Calculated properties

Task: estimate the AM05 result for CsCaMnCl₆ [C2, no. 5].
Answer: calculated gap between filled and empty levels 0.419 eV

Task: estimate the GGA-PBEsol result for a substitutional Te impurity at the S site (TeS) (site 1 of 3) in ordered PbS₀.₅Se₀.₅ [Pm, no. 6] (1/12 substitution) (remark: doubtful: the cells may differ in a second way, such as a distortion that only some of them made, so their differences needn't come from the stated change).
Answer: calculated gap between filled and empty levels 0.159 eV and calculated widest gap near the Fermi level 0.373 eV
Measurements on undoped PbS0.5Se0.5 (alloy, Fm-3m) find a band gap of 0.33 eV (300 K).

Q: What does DFT-LDA give for Ge substituting for Al (site 6 of 8) in Al8AsSb7 [P3m1] (1 in 32) (remark: doubtful: the moment doesn't fit the electron count, so bands are partly filled on this k-mesh)?
A: The calculated gap between filled and empty levels is 0.000 eV.

Task: estimate the GGA-PBEsol result for a neutral As-on-P antisite (site 1 of 3) in Nb4AsP3 [Pc] (32-atom cell) (remark: doubtful).
Answer: calculated gap between filled and empty levels 0.000 eV